Li$_{4}$AgCu (space group Amm2) | PET-MAD-S 1.6 (machine-learned potential) | elastic Debye temperature 245.1 K
YCoGe (space group P4/nmm), Zr$_{\mathrm{Y}}$ defect, 1 in 8 | DFT-PBEsol | lattice constant a 3.961 Å | lattice constant c 6.576 Å | mean distance from the doped site to its 10 nearest neighbours 2.892 Å | change in volume per atom -1.617 %
PtAg(10$\bar{1}$1) surface (space group P$\bar{3}$m1), 9.3 Å film | r²SCAN+SOC | work function 4.6 eV
La$_{3}$CoAl$_{3}$Si$_{2}$(10$\bar{1}$0) surface (space group P$\bar{6}$2m), 6.1 Å film | DFT (LDA) (remark: doubtful: it includes the strain energy of another functional's geometry) | surface energy 1.3 J/m²
SrAl, (10$\bar{1}$0)-oriented film, about 12 Å thick, with In for the outermost Al | DFT-HSE06 | work function 2.9 eV
Y2Ir2O7 (space group Fd-3m) | DFT-r2SCAN | density of states within about 0.4 eV of the Fermi level 0.416 states/eV per atom | shear modulus (Hill average) 82.96 GPa | Young's modulus (Hill average) 220.9 GPa | elastic constant C11 342.6 GPa | elastic constant C12 156.3 GPa | elastic constant C44 76.78 GPa
IrRhZnGa (space group F$\bar{4}$3m), Pd$_{\mathrm{Ir}}$ defect, 12.5% Pd | SOGGA | density of states within about 0.4 eV of the Fermi level 0.281 states/eV per atom
NiCu$_{4}$(101) surface (space group I4/mmm), 5.0 Å film | EAM (force field) | surface energy 2.4 J/m²
SrNiCu2Ga4 (space group R-3m), (10-10) surface, 3.6 Å film | BEEF-vdW | work function 4.1 eV
Ba$_{3}$NiRu$_{2}$Ir$_{3}$Sb$_{5}$As (space group P1) | DFT-HSE06 | calculated band gap 0.0 eV
Cu2SiS3 (space group Cmc21), Ni substituting for Cu, 1 in 12 | DD-r²SCANH | calculated widest gap near the Fermi level 2.189 eV | calculated gap between filled and empty levels 2.189 eV | net spin moment of the cell 1 μB | largest spin moment on one atom 0.933 μB [lab value: undoped Cu2SiS3 (Cc): band gap 2.56 eV (powder)]
Ti$_{3}$Te(111) surface (space group Pm$\bar{3}$m), 9.4 Å film | DFT-r2SCAN | work function 3.8 eV
Sr3PdSn3Bi2 (space group P-62m), (10-10) surface, 21.2 Å film | BEEF-vdW | calculated band gap 0.0 eV
Al2PAs (space group Pca21), (100) surface, 10.2 Å film | mTASK | ionization potential 5.9 eV
ordered Sc$_{0.2}$In$_{0.4}$Al$_{0.4}$N (space group Cm) | DFT-PBEsol | shear modulus (Hill average) 65.33 GPa | Young's modulus (Hill average) 172.5 GPa | highest zone-centre vibration of the computed cell 694.5 cm⁻¹ | Poisson's ratio (Hill average) 0.320 | longitudinal speed of sound in a polycrystal 6.964 km/s | transverse speed of sound in a polycrystal 3.583 km/s
MgCuAs(11$\bar{2}$0) surface (space group P3m1), 6.2 Å film | AM05 | ionization potential 4.2 eV